Calculated properties

gallium oxybromide (GaOBr) (Pca2₁) by r²SCAN+D4 → volume 21.3 Å^3/atom
Pd₆AuBi (Fm-3m) by DFT (r2SCAN) → volume 16.3 Å^3/atom
B2 YZn (Pm-3m) by DFT (r2SCAN) → volume 22.7 Å^3/atom; vs measured: volume = 22.90 Å³/atom (diffraction)
yttrium borate (YBO₃) (R32) by DFT (r2SCAN) → volume 11.9 Å^3/atom; vs measured: YBO3 (Cmcm): volume = 10.89 Å³/atom (diffraction)
Tl₄U₃O₁₁ (C2/m), non-spin-polarized by DFT (r2SCAN) → volume 18.1 Å^3/atom
AgBi₃Te₃S₂ (R3m) by DFT (PBE) → volume 31.4 Å^3/atom
Th₅OsAs₄ (P4/nmm) by DFT (PBE) → volume 26.8 Å^3/atom
Bi₂OS₂ (P4/nmm) by r²SCAN+rVV10 → volume 21.7 Å^3/atom
Fe23B3C3 (R3m) by DFT (r2SCAN) → volume 10.3 Å^3/atom
titanium monotelluride (TiTe) (P6₃/mmc) by DFT (r2SCAN) → volume 23.2 Å^3/atom; vs measured: volume = 20.34 Å³/atom (diffraction)
yttrium disilicate (Y₂Si₂O₇) (P2₁/c) by DFT (r2SCAN) → volume 11.5 Å^3/atom; vs measured: Y2Si2O7 (C2/m): volume = 12.92 Å³/atom (280 K, diffraction)
BaCu3InS4 (Ama2) by DFT (r2SCAN) → volume 21.1 Å^3/atom
RaFeO₃ (R-3m) by r²SCAN+U → volume 13.7 Å^3/atom
Ca₃SmMgCu (F-43m) by DFT (r2SCAN) → volume 31.3 Å^3/atom
Heusler ScCu₂Ga (Fm-3m) by DFT (r2SCAN) → volume 14.4 Å^3/atom; vs measured: volume = 14.59 Å³/atom (diffraction)
TlAc₂CuSe₄ (I-42d) by r²SCAN+rVV10 → volume 28.1 Å^3/atom